1. zinc aluminum telluride (ZnAl2Te4) [I-4, no. 82]: mTASK calculated VBM–CBM gap 3.03 eV
2. tetragonal germania, -1% strain applied along the [110] axis: DFT (LDA) calculated VBM–CBM gap 1.97 eV [experimental value: unstrained GeO2 (rutile, P42/mnm): band gap = 4.68 eV]
3. ordered In0.25Ga0.25Al0.5P0.75As0.25 [Cm, no. 8]: hybrid DFT (HSE06) calculated VBM–CBM gap 2.12 eV
4. chromium diantimonide (CrSb2) [I4/mcm, no. 140]: PBEsol+SOC calculated VBM–CBM gap 0.00 eV [experimental value: CrSb2 (marcasite/loellingite type, Pnnm): band gap = 0.14 eV (200 to 260 K, thermal gap, from slope Eg/2kT, resistivity vs temperature)]
5. MoO8SiY2 [I-4, no. 82], fixed Y2GeMoO8 cell: mBJ calculated VBM–CBM gap 2.88 eV
6. RbCs3KF5 [Cm]: DFT (r2SCAN) calculated VBM–CBM gap 6.28 eV
7. cubic double perovskite strontium aluminum niobate: TASK calculated VBM–CBM gap 3.94 eV
8. barium trisulfide (BaS3) [P-421m, no. 113], +1% (001) biaxial strain: DFT (r2SCAN) calculated VBM–CBM gap 1.77 eV [experimental value: BaS3 (P-421m): band gap = 2.6 eV (film, 295 K, optical transmission)]
9. magnesium zinc sulfide Mg2ZnS3 [P-3m1, no. 164]: hybrid DFT (HSE06) calculated VBM–CBM gap 2.64 eV
10. O4SbTa [I41/a, no. 88]: HLE16 calculated VBM–CBM gap 2.68 eV [experimental value: O4SbTa (Pna21): band gap = 3.7 eV (powder, diffuse reflectance)]
11. cristobalite-type boron phosphate, under an applied pressure of 12 GPa: DFT (r2SCAN) calculated VBM–CBM gap 8.92 eV
12. intermetallic CaZrPt2 [P4/mmm, no. 123]: MS0 calculated VBM–CBM gap 0.00 eV
13. SiW [P4/nmm, no. 129]: hybrid DFT (HSE06) calculated VBM–CBM gap 0.00 eV
14. CoAl2 [Fm-3m]: revTPSS calculated VBM–CBM gap 0.00 eV
15. NbCo5 [Cmmm], on the lattice of NbIr5: hybrid DFT (HSE06) (remark: doubtful: the cell isn't fully relaxed) calculated VBM–CBM gap 0.00 eV
16. ordered MgTe0.25Se0.75 [Pm-3m, no. 221], +1% (111) biaxial strain: hybrid DFT (HSE06) calculated VBM–CBM gap 1.89 eV
17. BaAu2ZnGa [I-4m2]: r2SCAN+D3(BJ) calculated VBM–CBM gap 0.00 eV
18. Rh2O3(II)-type indium(III) oxide, +1.5% uniaxial deformation along [010], cell otherwise fixed: evGW0@PBEsol calculated VBM–CBM gap 1.75 eV [experimental value: unstrained In2O3 (phase not stated): optical gap = 3.7 eV (direct)]
19. Ge2Si4WZr2 [C222, no. 21], fixed Ta2WGe2Si4 cell: r2SCAN+SOC calculated VBM–CBM gap 0.00 eV
20. ordered AlAs0.2Sb0.8 [R3m, no. 160], +3% strain applied along the [1-100] axis: DD-r2SCANH+SOC calculated VBM–CBM gap 0.92 eV
21. AsCa2ClMg2S2 [Imm2, no. 44]: HSE03 calculated VBM–CBM gap 2.42 eV
22. intermetallic TiRhAu [C2/c, no. 15], fixed TiRhCu cell: r2SCAN+SOC calculated VBM–CBM gap 0.00 eV
23. ordered Mg0.2Hg0.8S0.8Se0.2 [R3m, no. 160], -1.6% (0001) biaxial strain: HISS calculated VBM–CBM gap 1.21 eV
24. scandium copper oxide Sc3CuO6 [P-1, no. 2], +3% (010) biaxial strain: DD-r2SCANH calculated VBM–CBM gap 2.10 eV